Q: What does GW (G₀W₀@PBE) give for Sb2Se2Te (space group R3m) (under biaxial strain of +1.5% in the (0001) plane) (remark: doubtful: the step to a band edge, which was taken from another method's bands, may not hold here)?
A: The theoretical energy gap is 0.18 eV.

Q: What does GGA-PBEsol give for N5TiZr4 (space group R-3m) (under biaxial strain of +0.5% in the (0001) plane)?
A: The theoretical energy gap is 0.00 eV.

Q: What does GGA-PBE give for Pb2STe (space group R-3m)?
A: The theoretical energy gap is 0.64 eV.

Q: What does HSE03 give for wurtzite aluminum phosphide (space group P6_3mc)?
A: The theoretical energy gap is 2.50 eV.
Experimentally, AlP (F-43m) has a band gap of 2.52 eV (0 K, indirect).

Task: estimate the r2SCAN+D3(BJ) result for Ga2AlN3 (space group P63mc).
Answer: theoretical energy gap 2.99 eV
In experiments on Ga2AlN3 (alloy, P63mc), the band gap is 4.09 eV (film, photoluminescence peak).

Task: estimate the GGA-PBE result for 3R-La2Ni7 (under biaxial strain of +2% in the (0001) plane).
Answer: theoretical energy gap 0.00 eV

Q: What does PBE+D3(BJ) give for KGaSSe (space group P3m1)?
A: The theoretical energy gap is 0.00 eV.

Task: estimate the GLLB-SC result for Al3B4N7 (space group Cm) (at 4 GPa).
Answer: theoretical energy gap 5.10 eV